Q: What does r²SCAN give for Ge₂IrRhY in I4̄m2, no. 119?
A: The K0 is 156 GPa.

Task: estimate the r²SCAN result for CuGa₄La₅ in P4/mmm, no. 123.
Answer: K0 54 GPa

Q: What does r2SCAN+rVV10 give for ScSe₃ in Cmcm, no. 63?
A: The K0 is 60 GPa.

Q: What does r²SCAN give for Ba₃O₉W₂ in R3̄c, no. 167?
A: The K0 is 77 GPa.

Q: What does r²SCAN give for CaInNi in C2/m, no. 12?
A: The K0 is 52 GPa.

Q: What does r²SCAN give for Sr2PdAuP2 in P-6m2?
A: The K0 is 76 GPa.

Q: What does r2SCAN+rVV10 give for antimony tritelluride in P3̄m1, no. 164?
A: The K0 is 30 GPa.
Measurements on Sb2Te3 (R-3m) find a bulk modulus of 40 GPa (equation of state with B' = 4.0).

Task: estimate the r²SCAN result for Co₃Pt in Pmmn, no. 59.
Answer: K0 232 GPa

Q: What does r²SCAN give for SrAgAuZn in R3m?
A: The K0 is 53 GPa.

Task: estimate the r²SCAN result for Ca₃LaZn₈ in P3m1, no. 156.
Answer: K0 56 GPa

Q: What does r²SCAN give for AgPt₆Rh in P4/mmm, no. 123?
A: The K0 is 237 GPa.

Q: What does r²SCAN give for BaSr2RuO5 in Immm?
A: The K0 is 118 GPa.

Q: What does r²SCAN give for Te₄Zr₅ in I4/m, no. 87?
A: The K0 is 72 GPa.

Task: estimate the r2SCAN+U result for MnNa₂O₁₅P₅ in P2₁/m, no. 11.
Answer: K0 37 GPa

Task: estimate the r²SCAN result for AgAu₂Mg₃Y₃ in P6̄2m, no. 189.
Answer: K0 72 GPa

Q: What does r²SCAN give for BiPd₄Pt₂ in C2/m, no. 12?
A: The K0 is 176 GPa.

Task: estimate the r2SCAN+rVV10 result for GaInTe₄Zn in I4̄, no. 82.
Answer: K0 35 GPa

Task: estimate the r²SCAN result for Y3MgN in Cmmm.
Answer: K0 69 GPa

Q: What does r²SCAN give for AuGa₂GeSr in Imm2, no. 44?
A: The K0 is 68 GPa.

Q: What does r²SCAN give for Ca₃Ge₃Pt₂ in Cmcm, no. 63?
A: The K0 is 76 GPa.

Q: What does r²SCAN give for CuMgPtZn in I4̄m2, no. 119?
A: The K0 is 132 GPa.

Q: What does r²SCAN give for AsB₂P in P4̄m2, no. 115?
A: The K0 is 155 GPa.

Q: What does r²SCAN give for Er4Pt9Al24 in P-1?
A: The K0 is 137 GPa.

Task: estimate the r²SCAN result for Cu₃MgO₁₄V₄ in P1, no. 1.
Answer: K0 75 GPa